DFT (PBE) predicts that a vanadium-for-Si substitution (site 6 of 6) in Si6CGe5 in P3m1 (substituted fraction x = 1/18) (remark: doubtful: it includes the strain energy of another functional's geometry) has a substitution energy of 2.45 eV.
DFT (PBE) gives a neutral Si-on-S antisite (Si_S) in Ag2MgSiS4 in I-4 (relative to the pure elements, supercell of 32 atoms) (remark: doubtful: it includes the strain energy of another functional's geometry) a formation energy of 3.67 eV.
DFT (PBEsol) predicts that LiMnAs in P4/nmm (remark: not the ground state) has a formation energy of -0.28 eV/atom.
r2SCAN meta-GGA predicts that a neutral Nb-on-Al antisite (Nb_Al) in Cr3Si-type AlNb3 (simulation box of 32 atoms) has a density of states within about 0.4 eV of the Fermi level of 1.072 states/eV per atom.
DFT (PBE) gives Zn2Mg2CdO5 in Cm a mean distance from Zn to its 4 nearest neighbours of 2.011 Å and a mean distance from Mg to its 4 nearest neighbours of 1.993 Å.
DFT (PBEsol) predicts that diamond cubic Si has a volume of 20.1 Å³/atom. When Si (Fd-3m) is measured, the volume is 20.02 Å³/atom (298 K, diffraction).
DFT (PBEsol) predicts that TaN in P-62m (remark: doubtful) has a density of states within about 0.2 eV of the Fermi level of 0.095 states/eV per atom.
DFT (PBEsol) gives Ta2TiC3 in P-3m1 a volume of 10.6 Å³/atom.